Computed values

| crystal | space group | system | functional | remark | result | observed |
|---|---|---|---|---|---|---|
| In2N5Sc2Y | Immm | -2% biaxial strain in the (100) plane | MACE-MPA-0 (machine-learned potential) | - | V/N 12.5 Å3/atom | - |
| Al2SiO5 | Pnnm | -2.25% biaxial strain in the (001) plane, other dimensions held | DFT-PBE | - | electron effective mass 0.45 m₀ | - |
| GeTe | F-43m | - | LDA (VWN) | doubtful: it includes the strain energy of another functional's geometry | energy relative to the rock-salt phase 364.8 meV atom⁻¹ | - |
| CuMoNiRu | F-43m | - | PET-OMat-S (machine-learned potential) | - | V/N 13.2 Å3/atom | - |
| w-BN | P63mc | -3% uniaxial strain along [11-20] | HSE06@PBE | - | computed smallest valence-to-conduction band gap at the same k-point 9.731 eV | BN (hexagonal layered, P63/mmc): smallest direct gap 6.36 eV (film, 300 K, photocurrent excitation spectroscopy) |
| Se2TaTe2W | P3m1 | +0.75% biaxial strain in the (0001) plane | PBE+D3(BJ) | - | cell parameter a 3.453 Å; cell length c 26.41 Å; mass density 9.475 g/cm3; average nearest-neighbour interatomic distance 2.650 Å; shortest W nearest-neighbour distance 2.559 Å; largest W–ligand distance in the first coordination shell 2.723 Å | - |
| Pb2HfNbO6 | Fm-3m | - | SevenNet-0 (machine-learned potential) | - | V/N 14.1 Å3/atom | - |
| OsSSb | P21/c | +4.5% uniaxial strain along [100] | DFT (LDA) | - | computed smallest valence-to-conduction band gap at the same k-point 1.097 eV | unstrained OsSSb (P21/c): band gap 1.2 eV (thermal gap, from data above 700 K, resistivity vs temperature) |
| N2TaTi | P4/mmm | +0.8% biaxial strain in the (001) plane | DFT-r2SCAN | - | V/N 10.3 Å3/atom | - |
| C | Ia-3 | at 2.5 GPa | MACE-MPA-0 (machine-learned potential) | - | V/N 5.5 Å3/atom | C (Fd-3m) at ambient pressure: volume 5.67 Å³/atom (diffraction) |
| AlLuO3 | P63/mmc | - | DFT-r2SCAN | - | V/N 11.3 Å3/atom | - |
| GeSb2Te4 | I-4m2 | - | r2SCAN+rVV10 | - | V/N 31.2 Å3/atom | - |
| O8Si3Ti | I-42d | I-4 order | r2SCAN+D3(BJ)-ATM | - | V/N 18.3 Å3/atom | - |
| HfMoO8V2 | Cmmm | - | DFT (LDA) | doubtful: it includes the strain energy of another functional's geometry | enthalpy of formation -2.78 eV per atom | - |
| In3P2Sb | P3m1 | - | DFT-PBEsol | doubtful | polycrystalline shear modulus in the Voigt-Reuss-Hill approximation 15.07 GPa; modulus of elasticity (Hill average) 41.54 GPa; elastic constant C11 77.30 GPa; elastic constant C12 58.82 GPa; elastic constant C13 33.03 GPa; elastic constant C33 109.0 GPa | - |
| YHfC4 | Pmmm | +1% biaxial strain in the (001) plane, other dimensions held | DFT-PBEsol | - | density of states N(E) averaged over approximately EF ± 0.2 eV 0.208 states/eV per atom; energy relative to the unstrained structure 3.890 meV atom⁻¹; mean in-plane normal stress in the tension-positive convention 6.195 GPa | - |